Simulation summary

trigonal TiMo2CN2 (#164) was studied in PBEsol, where its D(E) averaged from about 0.2 eV below to about 0.2 eV above EF equals 0.488 states/eV per atom, its orientationally averaged unscreened plasma frequency equals 5.980 eV, its basal-plane Drude plasma energy ħω_p equals 6.632 eV, its c-axis Drude plasma frequency equals 4.394 eV, its directionally averaged resistivity–mean free path product equals 7.796 10⁻¹⁶ Ω m² and its ρ0λ within the basal plane equals 6.407 10⁻¹⁶ Ω m². Within revPBE, NbW (Cmmm) (at 3 GPa) is found to have a D(E) averaged from about 0.2 eV below to about 0.2 eV above EF of 0.655 states/eV per atom. orthorhombic FeCo3 (#47) was studied in LDA, where its D(E) averaged from about 0.2 eV below to about 0.2 eV above EF equals 0.946 states/eV per atom, its avg. Fermi velocity vF equals 3.283 10⁵ m/s, its spin polarization near the Fermi level equals -66.33 % and its maximum spin magnetic moment on a single atom equals 2.581 μ_B. Within revPBE, WMoSe6 (P4/mmm) (remark: doubtful) is found to have a D(E) averaged from about 0.2 eV below to about 0.2 eV above EF of 0.761 states/eV per atom. Within LDA, 1T-PtSe2 (#164) ([0001] axis strained by +2%, remaining dimensions unchanged) is found to have a D(E) averaged from about 0.2 eV below to about 0.2 eV above EF of 0.251 states/eV per atom, an avg. Fermi velocity vF of 4.697 10⁵ m/s, an energy difference ΔE with respect to the unstrained lattice of 1.153 meV atom⁻¹ and a uniaxial stress σ (positive in tension) of 1.224 GPa. Within PBEsol, L12 FeAu3 (remark: not the ground state) is found to have a D(E) averaged from about 0.2 eV below to about 0.2 eV above EF of 1.518 states/eV per atom, a spin polarization near the Fermi level of -81.68 %, an elastic stiffness c11 of 171.5 GPa, an elastic stiffness c12 of 162.8 GPa, an elastic stiffness c44 of -4.00 GPa and a maximum spin magnetic moment on a single atom of 3.017 μ_B. Experiment gives FeAu3 (alloy, Fm-3m) an ordered moment of 3 μB (for Fe, SQUID magnetometry). TaWMoP3 (Cm) (-2% biaxial strain in the (100) plane) was studied in LDA, where its D(E) averaged from about 0.2 eV below to about 0.2 eV above EF equals 0.479 states/eV per atom. hexagonal WSnS2Se2 (#187) was studied in LDA, where its D(E) averaged from about 0.2 eV below to about 0.2 eV above EF equals 0.293 states/eV per atom. Within PBE, trigonal NiPtAl3 (#156) (in the unit cell of NiCuAl3) is found to have a D(E) averaged from about 0.2 eV below to about 0.2 eV above EF of 0.204 states/eV per atom. hexagonal PdNi (#187) (+1.5% isotropic strain within the (10-10) plane) was studied in AM05, where its D(E) averaged from about 0.2 eV below to about 0.2 eV above EF equals 1.954 states/eV per atom, its avg. Fermi velocity vF equals 2.192 10⁵ m/s, its spin polarization near the Fermi level equals -81.55 %, its maximum spin magnetic moment on a single atom equals 0.871 μ_B, its energy difference ΔE with respect to the unstrained lattice equals 5.469 meV atom⁻¹ and its average in-plane stress (tensile positive) equals 4.462 GPa. Within PBEsol, hexagonal FeCo7 (#187) (+1.6% isotropic strain within the (0001) plane) is found to have a D(E) averaged from about 0.2 eV below to about 0.2 eV above EF of 0.970 states/eV per atom, a spin polarization near the Fermi level of -62.36 %, a maximum spin magnetic moment on a single atom of 2.370 μ_B and an average in-plane stress (tensile positive) of 7.663 GPa. LaAl2 (Fd-3m) (on the lattice of CaAl2) was studied in PBE, where its D(E) averaged from about 0.2 eV below to about 0.2 eV above EF equals 0.626 states/eV per atom. hexagonal HfB2 (uniaxial [0001] strain of +0.8%) was studied in LDA, where its D(E) averaged from about 0.2 eV below to about 0.2 eV above EF equals 0.098 states/eV per atom, its energy difference ΔE with respect to the unstrained lattice equals 0.644 meV atom⁻¹ and its uniaxial stress σ (positive in tension) equals 3.446 GPa. hexagonal AgAl (#187) (+1.6% biaxial strain in (0001), no Poisson relaxation) was studied in LDA, where its D(E) averaged from about 0.2 eV below to about 0.2 eV above EF equals 0.254 states/eV per atom, its avg. Fermi velocity vF equals 9.719 10⁵ m/s, its energy difference ΔE with respect to the unstrained lattice equals 5.740 meV atom⁻¹ and its average in-plane stress (tensile positive) equals 3.417 GPa. monoclinic ordered Nb0.5Ta0.5Ga3 (#12) was studied in LDA, where its D(E) averaged from about 0.2 eV below to about 0.2 eV above EF equals 0.174 states/eV per atom. Within vdW-DF-cx, RhCuAl4 (P4/mmm) (remark: doubtful: the k-mesh, or the interpolation on it, may be too coarse) is found to have a D(E) averaged from about 0.2 eV below to about 0.2 eV above EF of 0.457 states/eV per atom.